Computed values

| Formula | Symmetry | Case | Functional | Remark | Result | measured |
|---|---|---|---|---|---|---|
| Ta-W-Co compound TaW4Co4 | No. 139 | - | r²SCAN+rVV10 | - | volume 13.4 Å³ per atom | - |
| FeCoB2 (iron cobalt boride) | No. 11 | ordered P21/m structure with 60% unlike-atom pairs | hybrid DFT (HSE06) | - | density of states within about 0.4 eV of the Fermi level 0.186 states/eV per atom; spin polarisation near the Fermi level -4.79 %; largest spin moment on one atom 2.145 μB | - |
| SnPbSeTe | No. 25 | (001) plane strained biaxially by -1.2% | DFT (PBEsol) | - | energy relative to the unstrained cell 2.519 meV/atom; mean in-plane stress, positive in tension -1.156 GPa | - |
| iron distannide | No. 69 | - | DFT (PBEsol) | - | volume 18.1 Å³ per atom | FeSn2 (I4/mcm): volume 18.97 Å³/atom (diffraction) |
| Hf3Zr3RhSb2 (hafnium zirconium rhodium antimonide) | No. 189 | - | DFT-LDA | doubtful: it includes the strain energy of another functional's geometry | formation energy -0.68 eV per atom | - |
| strontium tin oxide | No. 74 | at 7.5 GPa | WC | - | volume 12.9 Å³ per atom | SrSnO3 (Pnma) at ambient pressure: volume 13.13 Å³/atom (diffraction) |
| NbMn2Te6 | C2/m | on the lattice of NbTi2Te6 | r²SCAN+rVV10 | - | magnetic moment 0.58 μB per atom | - |
| NbTaSr2N2O4 | No. 103 | at 2.5 GPa | DD-RSH-CAM | - | calculated band gap 3.29 eV | - |
| Zn2InAl3O8 (zinc indium aluminum oxide) | No. 8 | - | MACE-MPA-0 (machine-learned potential) | without LO-TO splitting | highest zone-center phonon 669 cm⁻¹ | - |
| C7H10O5 | No. 4 | at 6 GPa | rVV10 | doubtful | hole mass (harmonic mean over directions) 5.978 m_e | - |
| Y4PtTe3 | Cmmm | - | SevenNet-l3i5 (machine-learned potential) | - | volume 29.4 Å³ per atom | - |
| Al2Zn2SiGeO8F2 | No. 5 | - | SevenNet-0+D3(BJ) (machine-learned potential) | without LO-TO splitting | highest zone-center phonon 926 cm⁻¹ | - |
| Hf-Mn-Pd compound Hf3MnPd12 | No. 123 | +3% [001]/[110] shear strain | MACE-MPA-0 (machine-learned potential) | - | energy relative to the unstrained cell 4.658 meV/atom; shear stress 3.104 GPa | - |
| Na3MnCl5 | I4/mcm | - | DFT (r2SCAN) | - | density 2.343 g/cm³; mean distance to the nearest neighbour 2.577 Å; lattice constant a 7.626 Å; lattice constant c 14.68 Å; mean distance from the Na site to its first shell of neighbours 3.174 Å | - |
| W2Mo2S7Te | No. 156 | - | HSE06+D3(BJ) | - | calculated band gap 0.81 eV | - |
| SnCs2Cl4I2 | No. 139 | - | DFT (r2SCAN) | - | hole mass (harmonic mean over directions) 1.210 m_e; median energy of the optical transitions 8.187 eV | - |
| Lu3TlC (lutetium thallium carbide) | No. 221 | - | PET-MAD-S 1.6 (machine-learned potential) | - | formation energy -0.65 eV per atom | - |
| Li6PO5F | F-43m | - | hybrid DFT (HSE06) | - | calculated band gap 7.28 eV | - |
| Fe3AlN4 (iron aluminum nitride) | No. 160 | (0001) plane strained biaxially by +2.4% | MACE-MPA-0 (machine-learned potential) | - | energy relative to the unstrained cell 10.38 meV/atom; mean in-plane stress, positive in tension 6.502 GPa | - |
| ZrSc5AlAs2 (zirconium scandium aluminum arsenide) | No. 38 | - | DFT (r2SCAN) | - | formation energy -0.81 eV per atom | - |
| Sr2LuRuO6 | P4/mmm | - | LAK | not the ground state | magnetic moment 0.27 μB per atom | - |
| Mn6Te5S | No. 146 | uniaxial [11-20] strain of -0.8% | hybrid DFT (HSE06) | - | mean transverse strain 0.245 % | - |
| Ta2Co2Al | P4/mbm | - | DFT (r2SCAN) | - | calculated band gap 0.00 eV | - |
| Ta5Sb (tantalum antimonide) | No. 189 | - | MS-B86bl | - | density of states within about 0.2 eV of the Fermi level 0.910 states/eV per atom; energy relative to the P2/m structure 229.7 meV/atom | - |